First-principles data

With r2SCAN+U, we obtain for PbFeGe3O7(OH)2·H2O (P21/m) a highest magnetic moment on any atom of 3.45 μB, a magnetic polarization J of 0.00 T and a magnetic energy difference ΔE = E_other − E_FM (lowest-energy other order) of -2 meV per magnetic atom.
With r2SCAN meta-GGA, we obtain for the (3 1 0) facet of Pt-Pb compound PtPb₂ (I4/mcm, #140) an E_surf of 0.4 J/m².
Calculations on Mg₂AsN₃ (Imm2, #44) with r2SCAN meta-GGA yield an atomic volume of 12 Å³ per atom.
Calculations on CdZnSi₂P₄ (I-4, #82) with r2SCAN+rVV10 yield a total magnetic moment per atom of 0.0 μ_B/atom.
Calculations on beta-magnesium molybdate with DD-r2SCANH with spin-orbit coupling yield a calculated band gap E_g of 6.8 eV. When MgMoO4 (C2/m) is measured, the band gap is 4.97 eV (single crystal, optical absorption edge).
With r2SCAN meta-GGA, we obtain for Hf6Co16Ge7 (Fm-3m) an atomic volume of 13 Å³ per atom.
Calculations on interstitial H in ZrTiO4 (P21212) with r2SCAN, against HSE06's band edges yield a depth of the donor charge transition level from the CBM of 0.64 eV, a min(E_T − E_V, E_C − E_T) for the deepest defect level of 0.64 eV and a defect formation energy of the +1 hydrogen interstitial at the valence band edge with respect to gaseous H₂ of -2.42 eV.
Calculations on an indium monobromide(1 1 1) slab (Cmcm, #63) with r2SCAN+rVV10 yield an E_surf of 0.2 J/m².
With r2SCAN+U, we obtain for copper cobalt indium oxide (Cu₁₆CoIn₇O₃₂) (P1, #1) a modulus of rigidity of 68 GPa and an elastic modulus of 180 GPa.
With r2SCAN meta-GGA, we obtain for the Ca-Pd-Sn compound Ca₃Pd₆Sn₅ (Pmmn, #59) a density of 7.65 g/cm3, a formation energy with respect to competing phases of 9 meV per atom, a cohesive energy of the solid of 4.09 eV atom⁻¹ and a DOS(E_F) of 0.43 per eV per atom.
Calculations on the (1 1 -2) facet of silver tin selenide (AgSn₂Se₃) (C2/m, #12) with r2SCAN+rVV10 yield an E_surf of 0.5 J/m².
With r2SCAN+rVV10, we obtain for SmSb₃Se₆ (P2₁/m, #11) a modulus of rigidity of 13 GPa and an elastic modulus of 35 GPa.
Calculations on the Mg-Ir-In compound Mg₃Ir₂In₂ (P6₃/mmc, #194) with r2SCAN meta-GGA yield a bulk elastic modulus of 103 GPa.
Calculations on the (0001) facet of tantalum vanadium carbide (Ta₂V₂C₃) (R-3m, #166) with r2SCAN meta-GGA yield an electron work function of 4.4 eV.
Calculations on Fe2O(PO4) (C2/c) with r2SCAN+U yield a modulus of rigidity of 69 GPa and an elastic modulus of 183 GPa.
With r2SCAN, against HSE06's band edges, we obtain for Na on Mg's site in Mg2GeO4 (Pnma) an acceptor level above the VBM of 1.65 eV and a min(E_T − E_V, E_C − E_T) for the deepest defect level of 1.65 eV.
With r2SCAN meta-GGA, we obtain for a Cu₈Mg₄Ge₄PTe₁₅(2 1 0) slab (Cm, #8) an E_surf of 0.4 J/m².
Calculations on rubidium sodium scandium bromide (Rb₂NaScBr₆) (Fm-3m, #225) with r2SCAN+rVV10 yield an atomic volume of 32 Å³ per atom.
Calculations on Sr2CaWO6 (P21/c) with HSE06 hybrid DFT yield a calculated minimum direct band gap of 4.75 eV, a density of 5.94 g/cm3 and a formation energy with respect to competing phases of -36 meV per atom. In experiments on it, the band gap is 3.51 eV (double perovskite, powder, optical gap quoted from earlier work).
With r2SCAN meta-GGA, we obtain for Li2AgF4 (P21/c) a density of 4.38 g/cm3, a formation energy with respect to competing phases of 49 meV per atom and a cohesive energy of the solid of 3.68 eV atom⁻¹.
With r2SCAN meta-GGA, we obtain for titanium niobium germanide (Ti₂NbGe₂) (P4/mbm, #127) an atomic volume of 16 Å³ per atom.
With r2SCAN meta-GGA, we obtain for ScTa(PO4)2(SO4) (Cc) a density of 3.43 g/cm3, a formation energy with respect to competing phases of 17 meV per atom and a cohesive energy of the solid of 5.86 eV atom⁻¹.
With r2SCAN meta-GGA, we obtain for the (1 1 0) facet of yttrium gold telluride (Y₅AuTe₄) (I4/m, #87) an E_surf of 0.6 J/m².
With r2SCAN meta-GGA, we obtain for niobium nickel germanide (Nb₆Ni₁₆Ge₇) (Fm-3m, #225) a bulk elastic modulus of 218 GPa.
Calculations on Al₂GeSe (I-42d, #122) with r2SCAN+rVV10 yield a modulus of rigidity of 35 GPa and an elastic modulus of 90 GPa.
Calculations on the (1 1 0) facet of tantalum germanide (TaGe) (P2₁3, #198) with RPBE yield a H adsorption energy (RPBE) of -0.73 eV.
Calculations on strontium lead titanium oxide (SrPbTi₂O₆) (Amm2, #38) with r2SCAN meta-GGA yield a modulus of rigidity of 65 GPa and an elastic modulus of 163 GPa.
Calculations on the (0001) surface of Ti2NbAlB8 (P6/mmm) with r2SCAN meta-GGA yield an E_surf of 1.4 J/m².
With r2SCAN meta-GGA, we obtain for the (1 2 1) facet of lanthanum iridium silicide (LaIr₅Si₂) (Immm, #71) an electron work function of 4.5 eV.
Calculations on cadmium iridium oxide (Cd₃IrO₆) (R-3, #148) with r2SCAN meta-GGA yield an atomic volume of 13 Å³ per atom.
With r2SCAN meta-GGA, we obtain for dysprosium sulfide (Dy₁₁S₁₆) (P2₁2₁2, #18) a modulus of rigidity of 34 GPa and an elastic modulus of 87 GPa.
Calculations on the Zr-Co-Pd compound ZrCo₇Pd₂₄ (Pm-3m, #221) with r2SCAN meta-GGA yield a bulk elastic modulus of 177 GPa.